First-principles data

revPBE+D3(BJ) predicts that the (010) surface of α-PbO2-type SnO2 [Pbcn] (5.8 Å film) has an E_vac − E_CBM of 6.1 eV. In experiments on SnO2 (P42/mnm), the electron affinity is 4.8 eV.

DFT (r2SCAN) predicts that lanthanum orthoantimonate(010) surface [#60] (19.4 Å film) has an E_vac − E_CBM of 2.0 eV.

HSE06@PBE predicts that the (010) surface of orthorhombic CaCl2 [Pnnm] (19.2 Å film) has an E_vac − E_CBM of 2.0 eV.

DFT-PBEsol predicts that CsRbCl2(110) surface [#123] (6.7 Å film) has an E_vac − E_CBM of 1.1 eV.

DFT-PBE predicts that AlInO3(11-20) surface [#161] (10.4 Å film) has an E_vac − E_CBM of 4.9 eV.

PBE0@PBE gives a two-dimensional (2D) nanosheet of BiSbSe2Te [#160] (2 layers) (remark: doubtful) an E_vac − E_CBM of 4.3 eV.

PBE+D3(BJ) gives a sheet of CdSn5O6 [Pm] (1 layer) (remark: doubtful) an E_vac − E_CBM of 3.6 eV.

DFT-PBE gives a sheet of 2H-WTe2 [P63/mmc] (4 layers) an E_vac − E_CBM of 3.6 eV.

PBE+D3(BJ) gives a two-dimensional (2D) nanosheet of beta-magnesium chloride [#164] (4 layers) an E_vac − E_CBM of 2.3 eV.

DFT (LDA) gives a sheet of α-SnSe [Pnma] (2 layers) an E_vac − E_CBM of 3.9 eV. As measured, SnSe (orthorhombic (GeS-type, Pnma)) has an electron affinity of 4.03 eV ((100) face, photoemission plus optical absorption).

hybrid DFT (HSE06) predicts that a two-dimensional (2D) nanosheet of ZrTeSe (remark: doubtful: the step to a band edge, which was taken from another method's bands, may not hold here) has an E_vac − E_CBM of 5.0 eV.

DFT-PBEsol predicts that CdMnS2(100) surface [#31] (8.2 Å film) has an E_vac − E_CBM of 4.2 eV.

DFT-PBEsol gives a two-dimensional (2D) nanosheet of SnGeSb4Te8 [#8] (1 layer) (remark: doubtful) an E_vac − E_CBM of 4.3 eV.

vdW-DF-cx gives a (110)-oriented slab of calcium telluride (about 9 Å thick) an E_vac − E_CBM of 2.4 eV.

DFT-PBEsol gives the (10-10) surface of alpha-quartz SiO2 [P3121] (15.9 Å film) an E_vac − E_CBM of 5.0 eV. As measured, SiO2 (amorphous) has an electron affinity of 0.9 eV (300 K, approximate).

DFT-PBEsol gives Sr2HfTiO6(100) surface [#87] (11.2 Å film) an E_vac − E_CBM of 3.2 eV.